Computed values

| Compound | Symmetry | Case | Method | Remark | Result | lab value |
|---|---|---|---|---|---|---|
| ordered BaTe0.2Se0.8 | Immm, #71 | - | DFT-LDA | - | calculated lowest direct bandgap 1.749 eV | - |
| W2Mo2Ir3Pt | Cmm2 | - | optB88-vdW | - | D(E) averaged from about 0.2 eV below to about 0.2 eV above EF 0.558 states/eV per atom | - |
| Au2ZnGeTe4 | I-4, #82 | - | HSE06 hybrid DFT | - | ΔEf -0.21 eV atom⁻¹ | - |
| GaAl6BN8 | P-4m2, #115 | - | mBJ | - | effective mass of electrons 0.50 m₀ | - |
| ordered Cd0.25Zn0.75Se | P-4m2, #115 | -0.75% biaxial strain parallel to (110) | HSE06 hybrid DFT | - | lowest optical-branch frequency at the BZ center (negative for an imaginary mode) 46.84 1/cm | - |
| AuInSe2 | R3m, #160 | - | DFT (PBEsol) | - | D(E) averaged from about 0.2 eV below to about 0.2 eV above EF 0.281 states/eV per atom; average Fermi velocity 4.332 10⁵ m/s | - |
| Ta2VRh | P4/mmm, #123 | - | rSCAN | - | calculated bandgap 0.00 eV | - |
| ordered Cd0.25Zn0.75O | P-4m2, #115 | uniaxial strain ε = -0.5% along [001] | DFT (PBEsol) | without LO-TO splitting | highest Γ-point phonon frequency 520 1/cm | - |
| ordered Al2Se1.5S1.5 | Cm, #8 | uniaxial strain ε = -0.5% along [001] | HSE06+D3(BJ) | - | calculated bandgap 2.22 eV | - |
| layered hexagonal MgMoN2 | - | -1.5% biaxial strain parallel to (10-10) | rSCAN | - | strain energy per atom 8.561 meV atom⁻¹; direction-averaged in-plane stress σip (positive for tension) -9.636 GPa | - |
| CuScTe2 | I-42d | - | HISS | - | cell volume per atom 30.8 Å³ per atom | - |
| BaZnAl3 | I-4m2, #119 | - | DFT (PBEsol) | - | elastic modulus C33 91.67 GPa; elastic modulus C44 42.60 GPa; orientationally averaged unscreened plasma frequency 4.600 eV; ħω_p,ab 4.845 eV; Drude ħω_p (c-axis component) 4.067 eV; ρ × λ (directional average) 17.47 10⁻¹⁶ Ω m² | - |
| AgPdSn2 | P4/mmm, #123 | - | HSE06 hybrid DFT | without LO-TO splitting | highest Γ-point phonon frequency 118 1/cm | - |
| Cd2ZnS3 | P6_3mc, #186 | - | PET-MAD-S 1.6 (machine-learned potential) | - | ΔEf -0.87 eV atom⁻¹ | - |
| MgCd2HgTe4 | Pm, #6 | - | r2SCAN meta-GGA | - | cell length a 7.989 Å; b lattice parameter 4.632 Å; length of lattice vector c 8.004 Å; calculated density 5.704 g/cm3; avg. NN distance rNN 2.820 Å; lattice parameter β (conventional cell) 109.3 ° | - |
| ordered Cs0.25K0.75Cl | Cmmm, #65 | - | r2SCAN meta-GGA | - | calculated bandgap 5.56 eV | - |
| SrIr2Si2 | I4/mmm | - | HSE06 hybrid DFT | - | D(E) averaged from about 0.2 eV below to about 0.2 eV above EF 0.206 states/eV per atom; polycrystalline shear modulus in the Voigt-Reuss-Hill approximation 99.62 GPa; Young's modulus E in the Hill approximation 235.2 GPa; elastic modulus C11 305.9 GPa; elastic modulus C12 105.6 GPa; elastic modulus C13 58.03 GPa | - |
| SiO2 | Ibam, #72 | uniaxial strain ε = -2.4% along [100] | DFT (PBEsol) | without LO-TO splitting | highest Γ-point phonon frequency 1201 1/cm | unstrained SiO2 (rutile (stishovite), P42/mnm): highest zone-centre phonon = 967 cm⁻¹ (Raman scattering) |
| Rb2CrF5 | P4/mmm, #123 | +4.5% biaxial strain parallel to (001) | HSE06 hybrid DFT | - | calculated bandgap 5.23 eV | - |
| Hg2Pb2AsP2Sb | C2 | on the lattice of Cd2Pb2AsP2Sb | r2SCAN meta-GGA | without LO-TO splitting | highest Γ-point phonon frequency 275 1/cm | - |
| Sc2SbTe | P4/mmm, #123 | - | PET-OMAD-S (machine-learned potential) | - | polycrystalline shear modulus in the Voigt-Reuss-Hill approximation 38.91 GPa; Young's modulus E in the Hill approximation 98.56 GPa; elastic modulus C11 116.6 GPa; elastic modulus C12 76.33 GPa; elastic modulus C13 16.21 GPa; elastic modulus C33 182.2 GPa | - |
| MgGa2S3Se | P1 | - | r2SCAN+rVV10 | - | cell volume per atom 22.6 Å³ per atom | - |
| SrCaNBr | R-3m, #166 | - | SCAN+rVV10 | - | effective mass of electrons 0.54 m₀ | - |
| GaTaO4 | Cmmm, #65 | uniaxial strain ε = +1% along [100] | DD-r2SCANH | - | calculated lowest direct bandgap 4.106 eV | - |
| InMoO4F | C2/m | at 1.5 GPa | DFT (PBEsol) | - | cell volume per atom 16.1 Å³ per atom | - |
| Na2In4I3Cl3 | C2, #5 | - | WC | doubtful: it includes the strain energy of another functional's geometry | ΔEf -0.97 eV atom⁻¹ | - |
| zinc-blende ZnSe | F-43m | at 2 GPa | DFT (PBEsol) | - | cell volume per atom 21.7 Å³ per atom | ZnSe (F-43m) at ambient pressure: volume = 22.55 Å³/atom (diffraction) |
| BrCl | Cmcm | +1% biaxial strain in the (100) plane | HSE06+D3 | - | cell volume per atom 33.2 Å³ per atom | - |
| LiTaRuPb | F-43m, #216 | - | PBEsol on HSE06 bands+SOC | - | 300 K electron mobility averaged over x, y and z 59.95 cm² V⁻¹ s⁻¹; direction-averaged hole drift mobility at 300 K 118.6 cm² V⁻¹ s⁻¹ | - |
| Hf3TiC2Si2 | P3m1, #156 | - | DFT (PBEsol) | - | electron-phonon resistivity at 300 K 21.0 uOhm cm | - |
| MgCdHg2S4 | Pm, #6 | - | PBEsol+D3(BJ) | - | cell volume per atom 23.6 Å³ per atom | - |
| YMn2Ga2C | P4/mmm, #123 | uniaxial strain ε = -2% along [100] | MACE-MPA-0 (machine-learned potential) | - | lowest optical-branch frequency at the BZ center (negative for an imaginary mode) -53.60 1/cm | - |